{"formula": "In₂BP₃", "sg": "I4̄m2", "xc": "PBE+D3", "formation energy [eV/atom]": 0.02}
{"formula": "B1 barium monotelluride", "case": "-1% equibiaxial strain in (001)", "expt.": "unstrained BaTe (Fm-3m): volume 42.62 Å³/atom (diffraction)", "xc": "MACE-MPA-0 (machine-learned potential)", "volume [Å³/atom]": 43.6}
{"formula": "rock-salt ScS", "sg": "Fm-3m", "xc": "r2SCAN", "density of states within about 0.2 eV of the Fermi level [states/eV per atom]": 0.515, "mean Fermi velocity [10⁵ m/s]": 7.507}
{"formula": "CdHgS₂", "sg": "R3m", "xc": "PBEsol", "shear modulus (Hill average) [GPa]": 16.37, "Young's modulus (Hill average) [GPa]": 45.06, "elastic constant C11 [GPa]": 89.16, "elastic constant C12 [GPa]": 50.22, "elastic constant C13 [GPa]": 43.89, "elastic constant C33 [GPa]": 92.87}
{"formula": "rhombohedral BaTiO3", "sg": "R3m", "case": "-3% uniaxial strain along [0001]", "expt.": "BaTiO3 (P4mm): electron mass 6.5 m_e (n-type)", "xc": "LDA", "remark": "doubtful: the result may have an error that comes from the set-up or the analysis", "electron effective mass [m_e]": 0.81}
{"formula": "Ta2VN3", "sg": "P-6", "xc": "rVV10", "remark": "doubtful", "density of states within about 0.2 eV of the Fermi level [states/eV per atom]": 0.200}
{"formula": "CsCl-type CaTl", "sg": "Pm3̄m", "expt.": "volume 28.47 Å³/atom (diffraction)", "xc": "LDA", "volume [Å³/atom]": 26.5}
{"formula": "MgZn2O3", "sg": "I4/mmm", "case": "-2.25% uniaxial strain along [001], other dimensions held", "xc": "MS2", "energy relative to the unstrained cell [meV/atom]": 4.027, "uniaxial stress, positive in tension [GPa]": -7.096}
{"formula": "NaNCO", "sg": "R3m", "case": "+1.5% equibiaxial strain in (0001)", "expt.": "unstrained NaNCO (F5_1 type, R3m): density 1.937 g/cm³; unstrained NaNCO (R3m): a = 3.576, c = 15.1 Å", "xc": "r2SCAN", "lattice constant a [Å]": 3.614, "lattice constant c [Å]": 14.97, "density [g/cm³]": 1.913, "mean distance to the nearest neighbour [Å]": 1.507, "shortest distance from N to its first shell of neighbours [Å]": 1.187, "longest distance from N to its first shell of neighbours [Å]": 1.187}
{"formula": "ScInN₂", "sg": "P3m1", "xc": "GW (G0W0@PBEsol)", "computed band gap [eV]": 2.16}
{"formula": "Sn₂GeSi", "sg": "P4̄m2", "xc": "B3PW91", "computed smallest direct gap [eV]": 1.003}
{"formula": "GaBP₂", "sg": "P4̄m2", "case": "at p = 4.5 GPa", "xc": "PET-OMat-S (machine-learned potential)", "volume [Å³/atom]": 15.3}
{"formula": "L10 AuCu", "sg": "P4/mmm", "case": "+1% equibiaxial strain in (001)", "xc": "PET-OMat-S (machine-learned potential)", "lowest optical phonon at the zone centre (negative if imaginary) [cm⁻¹]": 151.5}
{"formula": "wolfram", "xc": "revPBE", "density of states within about 0.2 eV of the Fermi level [states/eV per atom]": 0.443, "mean Fermi velocity [10⁵ m/s]": 8.238}
{"formula": "TiNb₂Ru₃", "sg": "P4/mmm", "xc": "r2SCAN+SOC", "density of states within about 0.2 eV of the Fermi level [states/eV per atom]": 0.919}
{"formula": "cadmium monosulfide", "sg": "P6₃mc", "expt.": "CdS (greenockite, P63mc): thermal conductivity 14 W/(m K) (in the basal plane); CdS (hexagonal, P63mc): thermal conductivity 15.9 W/(m K) (single crystal, 298 K); CdS (phase not stated): thermal conductivity 20 W/(m K) (along c, 300 K, impurities at least 1e16 cm-3)", "xc": "PET-OMat-S+D3(BJ) (machine-learned potential)", "mean lattice thermal conductivity at 300 K [W/(m K)]": 9.868, "lattice thermal conductivity across the c axis at 300 K [W/(m K)]": 10.02, "lattice thermal conductivity along the c axis at 300 K [W/(m K)]": 9.566, "mean lattice thermal conductivity at 300 K with a single isotope of each element [W/(m K)]": 10.35}
{"formula": "BaZn", "sg": "R3̄m", "xc": "PET-OMAD-S (machine-learned potential)", "volume [Å³/atom]": 31.9}
{"formula": "MgZnSn", "sg": "F-43m", "xc": "PET-OMAD-S (machine-learned potential)", "bulk modulus [GPa]": 55}
{"formula": "cubic calcium difluoride", "expt.": "volume 13.58 Å³/atom (diffraction)", "xc": "PET-OMat-S (machine-learned potential)", "volume [Å³/atom]": 14.0}
{"formula": "Nb₃VFe₄Sb₄", "sg": "P4̄3m", "xc": "PET-OMAD-S (machine-learned potential)", "bulk modulus [GPa]": 177}
{"formula": "TaNbSi4", "sg": "P4/mmm", "xc": "PBEsol", "elastic constant C33 [GPa]": 419.9, "elastic constant C44 [GPa]": 191.6, "Drude plasma energy (mean over directions) [eV]": 5.418, "Drude plasma energy (in the basal plane) [eV]": 5.735, "resistivity times mean free path, ρλ (mean over directions) [10⁻¹⁶ Ω m²]": 12.95, "resistivity times mean free path, ρλ (in the basal plane) [10⁻¹⁶ Ω m²]": 11.93}
{"formula": "Ti₂VC₃", "sg": "I4/mmm", "xc": "LDA (VWN)", "density of states within about 0.2 eV of the Fermi level [states/eV per atom]": 0.353}
{"formula": "Rb₂PtSe₂", "sg": "Immm", "xc": "PBEsol", "lowest optical phonon at the zone centre (negative if imaginary) [cm⁻¹]": 53.85, "mean lattice thermal conductivity at 300 K [W/(m K)]": 2.126, "mean lattice thermal conductivity at 300 K with a single isotope of each element [W/(m K)]": 2.160}
{"formula": "Pt₂GeSi", "sg": "P4/mmm", "xc": "PBEsol", "density [g/cm³]": 13.39, "mean distance to the nearest neighbour [Å]": 2.631, "lattice constant a [Å]": 2.971, "lattice constant c [Å]": 6.896, "mean distance from the Pt site to its 14 nearest neighbours [Å]": 2.900}